DFT results

Q: What does hybrid DFT (HSE06) give for CaInCl3 [Cmcm] (in the CaInBr3 lattice)?
A: The theoretical band-gap energy is 4.20 eV.

Q: What does DFT (LDA) give for hcp Pb?
A: The theoretical band-gap energy is 0.00 eV.
Experiment gives Pb (Fm-3m) a band gap of 0 eV (a metal, no gap).

Task: estimate the r2SCAN+D3(BJ) result for CaCdO2 [P4/mmm].
Answer: theoretical band-gap energy 1.04 eV
Experiment gives Cd0.5Ca0.5O (alloy, Fm-3m) an optical gap of 2.83 eV.

Task: estimate the mTASK result for Ba3Al2MoO9 [P-3m1] (at p = 2 GPa).
Answer: theoretical band-gap energy 2.59 eV

Task: estimate the hybrid DFT (HSE06) result for InAlSi2 [P4/mmm] (remark: doubtful: it relaxed to a cell whose proportions differ from the given one's by over 8%).
Answer: theoretical band-gap energy 0.00 eV

Task: estimate the hybrid DFT (HSE06) result for ZnPt2Si2 [C2/m].
Answer: theoretical band-gap energy 0.00 eV

Q: What does r2SCAN+SOC give for Ta5Mo [P4/mmm]?
A: The theoretical band-gap energy is 0.00 eV.

Q: What does DFT (r2SCAN) give for W4Se5Te3 [P3m1] (under uniaxial strain of +3% in the [1-100] direction)?
A: The theoretical band-gap energy is 0.34 eV.

Task: estimate the DFT (r2SCAN) result for B3As2Sb [P-4m2].
Answer: theoretical band-gap energy 0.81 eV

Task: estimate the MS1 result for YNi4Ga [Cmmm].
Answer: theoretical band-gap energy 0.00 eV

Task: estimate the HISS result for Pd3Zn [Pm-3m].
Answer: theoretical band-gap energy 0.00 eV

Q: What does HSE12s give for CdI2-type SiS2?
A: The theoretical band-gap energy is 2.23 eV.